compound & space group & system & theory & remark & result & observed \\
\hline
CuInS$_2$ (copper indium sulfide) & P3m1, #156 & on the lattice of CuInSe2 & PBE & - & lowest optical phonon at the zone centre (negative if imaginary) 40.25 cm⁻¹ & - \\
ordered Sn$_{0.2}$Si$_{0.8}$C & R3m, #160 & - & LDA & - & mean electron mass 0.40 electron masses & - \\
LiZnPO$_4$ (lithium zinc phosphate) & I$\bar{4}$, #82 & - & GW (G0W0@PBE) & - & calculated band gap 7.04 eV & - \\
Ba5Fe2SbO10 & I4/mmm & - & r²SCAN & - & net moment 0.00 μB per atom & - \\
cubic BaNbO$_3$ & - & +0.75% uniaxial strain along [110] & CHGNet 0.3.0 (machine-learned potential) & - & volume 14.4 Å³ per atom & unstrained BaNbO3 (Pm-3m): volume = 13.18 Å³/atom (diffraction) \\
ordered MnIrSn$_{0.5}$Si$_{0.5}$ & Pmn2$_1$, #31 & -2% biaxial strain in the (001) plane & PBE & - & density of states within about 0.4 eV of the Fermi level 0.545 states/eV per atom; spin polarisation near the Fermi level -22.67 %; largest spin moment on one atom 3.496 μB; energy relative to the unstrained cell 4.536 meV/atom; mean in-plane stress, positive in tension -1.940 GPa & - \\
Sc2S2Se & I-4m2 & - & HSEsol & - & calculated band gap 1.19 eV & - \\
Co$_2$ZrSi$_2$ & I4/mmm, #139 & +1.5% biaxial strain in the (001) plane & PET-OMAD-S (machine-learned potential) & - & energy relative to the unstrained cell 5.962 meV/atom; mean in-plane stress, positive in tension 4.741 GPa & - \\
HfSi$_2$C$_3$ & P3m1, #156 & - & rev-vdW-DF2 & - & calculated band gap 0.00 eV & - \\
CuAu-type In$_{0.5}$Ga$_{0.5}$P & - & - & PET-OMat-S (machine-learned potential) & - & bulk modulus 67 GPa & - \\
ScZrVMn & Pmmm, #47 & - & SevenNet-l3i5 (machine-learned potential) & not the ground state & volume 17.5 Å³ per atom & - \\
Sc$_2$Ge$_2$O$_5$ & P$\bar{3}$m1, #164 & - & r2SCAN+rVV10 & doubtful & hole mass (harmonic mean over directions) 1.045 m_e & - \\
Sc$_2$InN$_3$ & P4/mmm, #123 & +3% uniaxial strain along [001] & r²SCAN & - & lowest optical phonon at the zone centre (negative if imaginary) 92.78 cm⁻¹ & - \\
TiReS4 & - & sheet & PBEsol & - & work function 5.83 eV & - \\
Ba$_2$AgAuSb$_2$ & P$\bar{6}$m2, #187 & - & MACE-MPA-0 (machine-learned potential) & - & elastic constant C44 24.57 GPa; Poisson's ratio (Hill average) 0.238; longitudinal speed of sound in a polycrystal 3.181 km/s; transverse speed of sound in a polycrystal 1.865 km/s; elastic Debye temperature 194.5 K & - \\
ScY$_2$Al$_2$N$_5$ & C2/m, #12 & - & PBE & - & density 4.758 g/cm³; mean distance to the nearest neighbour 2.105 Å; lattice constant a 10.98 Å; lattice constant b 3.135 Å; lattice constant c 7.637 Å; β of the conventional cell 112.9 ° & - \\
Ta3NbCo8 & R3m & +1.5% biaxial strain in the (0001) plane & PET-OMat-S (machine-learned potential) & - & volume 12.9 Å³ per atom & - \\
ScGaInAlO$_6$ & Cm, #8 & +1.6% uniaxial strain along [010] & PBEsol & - & volume 11.9 Å³ per atom & - \\
ordered In$_{0.5}$Al$_{0.5}$As$_{0.5}$P$_{0.5}$ & Pmm2, #25 & - & MACE-MPA-0 (machine-learned potential) & without LO-TO splitting & top optical phonon 382 cm⁻¹ & - \\
Mn$_2$Co$_2$N & Cmmm, #65 & +1% uniaxial strain along [100] & PBEsol & - & volume 10.0 Å³ per atom & - \\
Na$_3$Ag$_3$CoO$_4$ & P6$_3$mc, #186 & - & r²SCAN & - & calculated gap between filled and empty bands at the mesh's k-points, which can be wider than the band gap (0 if under 0.1 eV) 0.00 eV & - \\
PbSiC$_2$ & P3m1, #156 & - & PBEsol & doubtful & mean electron mass 0.49 electron masses & - \\
orthorhombic perovskite BTO & - & -1.5% biaxial strain in the (010) plane & rigid-ion Morse (force field) & doubtful & volume 12.6 Å³ per atom & unstrained BaTiO3 (Amm2): volume = 12.87 Å³/atom (diffraction) \\
LuGaO$_3$ & I4/mcm, #140 & - & PW91 & - & hole mass (harmonic mean over directions) 1.911 m_e & - \\
Sr2HfTiO6 & P4/mmm & - & revTPSS & - & volume 13.1 Å³ per atom & - \\
zinc-blende ZnS & F$\bar{4}$3m, #216 & +2.4% uniaxial strain along [111], other dimensions held & PBEsol & without LO-TO splitting & top optical phonon 271 cm⁻¹ & unstrained ZnS (F-43m): highest zone-centre phonon = 278 cm⁻¹ (at 16 K, by Raman scattering) \\
Pb3ZrTi2O9 & P4/mmm & - & PBE & - & calculated band gap 1.64 eV & - \\
ZrGe$_3$O$_8$ & C222, #21 & - & rigid-ion Morse (force field) & - & volume 11.2 Å³ per atom & - \\
ScInGa2Al2N6 & Cm & -0.5% biaxial strain in the (100) plane & MACE-MPA-0 (machine-learned potential) & - & energy relative to the unstrained cell 0.510 meV/atom; mean in-plane stress, positive in tension -1.315 GPa & - \\
YTlO$_3$ & R32, #155 & - & r²SCAN & without LO-TO splitting & top optical phonon 557 cm⁻¹ & - \\
Ge$_2$PtS$_4$Se$_2$ & P$\bar{3}$m1, #164 & - & r2SCAN+rVV10 & doubtful: the gap is so narrow that the bands may be crossed or inverted & calculated smallest direct gap 0.831 eV & - \\
ordered Mg$_{0.5}$Cd$_{0.5}$Sn$_{0.5}$Ge$_{0.5}$O$_3$ & R3, #146 & +2% uniaxial strain along [1-100] & RPBE & - & calculated band gap 1.61 eV & - \\